Computed values

1. BC8 Si: r²SCAN atomic volume 18.3 Å^3/atom; vs experiment: volume = 18.26 Å³/atom (diffraction)
2. tetragonal Cr5ZnS8 in I-4m2: r²SCAN magnetic moment 1.14 μB/atom
3. Na3La3SnGe2 in P-62m: r²SCAN volumetric mass density 4.96 g/cc, cohesion energy 3.48 eV/atom, D(EF) 0.13 per eV per atom
4. tetragonal Mn2O5S in I41/amd: r²SCAN+U site magnetic moment (max.) 4.15 μ_B, saturation magnetization 0.00 T, energy by which FM order is favored over the best competing order -64 meV per magnetic atom
5. hexagonal CdCaGe in P-62m: r²SCAN+rVV10 volumetric mass density 5.51 g/cc, E_hull (compound itself excluded from the hull) -70 meV atom⁻¹, cohesion energy 3.12 eV/atom, D(EF) 0.041 per eV per atom
6. monoclinic AgCsCl2 in P2/m: DD-r²SCANH with spin-orbit coupling calculated band-gap energy 6.04 eV; vs experiment: AgCsCl2 (Cmcm): optical gap = 4.38 eV (powder, indirect, microcrystals grown with NaCl additive (Na/Ag = 0.5), Tauc plot)
7. MnSbS2Cl in Pnma: r²SCAN+rVV10 current spin polarization along the optimal direction 0.0 %, maximal altermagnetic spin-splitting energy 0.00 eV, mean altermagnetic band splitting 0.000 eV
8. cubic GaFeF6 in Fm-3m: r²SCAN atomic volume 13.8 Å^3/atom